{"formula": "Cd2SeTe", "sg": "C222, no. 21", "case": "C222-ordered", "xc": "PBE+D3", "volume per atom [Å³/atom]": 31.7}
{"formula": "WNb", "sg": "P3m1, no. 156", "xc": "PET-OMAD-S (machine-learned potential)", "volume per atom [Å³/atom]": 17.1}
{"formula": "rock-salt indium monotelluride", "case": "biaxially strained by +1% in the (001) plane", "experiment": "unstrained InTe (Fm-3m): volume = 29.22 Å³/atom (diffraction)", "xc": "SevenNet-0 (machine-learned potential)", "volume per atom [Å³/atom]": 31.8}
{"formula": "Mo2RuSi6", "sg": "P-3m1, no. 164", "xc": "MACE-MPA-0 (machine-learned potential)", "volume per atom [Å³/atom]": 14.9}
{"formula": "SrNdV2O5", "sg": "P4/mmm", "xc": "PET-OMat-S (machine-learned potential)", "volume per atom [Å³/atom]": 13.3}
{"formula": "AlBNSb", "sg": "P3m1, no. 156", "case": "at 5 gigapascals", "xc": "PBE", "volume per atom [Å³/atom]": 14.2}
{"formula": "CsCl-type ruthenium monosilicide", "sg": "Pm-3m, no. 221", "xc": "TPSS", "volume per atom [Å³/atom]": 12.5}
{"formula": "zinc-blende ZnTe", "experiment": "volume = 28.08 Å³/atom (diffraction)", "xc": "PBEsol", "volume per atom [Å³/atom]": 28.0}
{"formula": "ZnCd2S3", "sg": "Imm2, no. 44", "case": "at 6 gigapascals", "xc": "PET-OMat-S (machine-learned potential)", "volume per atom [Å³/atom]": 22.0}
{"formula": "PrNi2Si3", "sg": "P6/mmm", "xc": "PBEsol", "volume per atom [Å³/atom]": 14.2}
{"formula": "Ni4CaO6", "sg": "Cmcm, no. 63", "xc": "PBE+U", "volume per atom [Å³/atom]": 10.2}
{"formula": "W3GeSi5", "sg": "Fmm2", "case": "+1.5% biaxial strain in the (001) plane", "xc": "PET-MAD-S 1.6 (machine-learned potential)", "volume per atom [Å³/atom]": 13.9}
{"formula": "Cr2FeSe4", "sg": "C2/m, no. 12", "case": "biaxially strained by -3% in the (010) plane", "xc": "LDA", "volume per atom [Å³/atom]": 14.5}
{"formula": "HfReS2Se2", "sg": "P3m1", "case": "+1.5% biaxial strain in the (0001) plane", "xc": "PBE+D3(BJ)", "volume per atom [Å³/atom]": 21.1}
{"formula": "PbCdS2", "sg": "P-4m2, no. 115", "xc": "BLYP", "volume per atom [Å³/atom]": 33.2}
{"formula": "calcium fluoride", "sg": "Fm-3m, no. 225", "case": "biaxially strained by +2% in the (001) plane", "experiment": "unstrained CaF2 (Fm-3m): volume = 13.59 Å³/atom (298 K, diffraction)", "xc": "PBE", "volume per atom [Å³/atom]": 14.4}
{"formula": "GeSiP2", "sg": "P3m1, no. 156", "xc": "r2SCAN+rVV10", "volume per atom [Å³/atom]": 23.3}
{"formula": "YSbO4", "sg": "Cmmm, no. 65", "case": "at 7.5 gigapascals", "xc": "LDA", "volume per atom [Å³/atom]": 12.6}
{"formula": "SnAuCuAg", "sg": "F-43m, no. 216", "xc": "PBEsol", "volume per atom [Å³/atom]": 17.1}
{"formula": "AlCo2O4", "sg": "Fd-3m, no. 227", "xc": "PBE", "volume per atom [Å³/atom]": 10.0}
{"formula": "Zn3S2Te", "sg": "I-4m2, no. 119", "xc": "Stillinger-Weber (force field)", "volume per atom [Å³/atom]": 22.8}
{"formula": "TaGaCGe", "sg": "R3m, no. 160", "xc": "PBE", "volume per atom [Å³/atom]": 17.3}
{"formula": "GaSc4Y3N8", "sg": "Pmmm, no. 47", "case": "uniaxially strained by -1% along [100]", "xc": "PBEsol", "volume per atom [Å³/atom]": 12.2}
{"formula": "HfZrMg2O6", "sg": "P4/mmm, no. 123", "xc": "SevenNet-l3i5 (machine-learned potential)", "volume per atom [Å³/atom]": 13.8}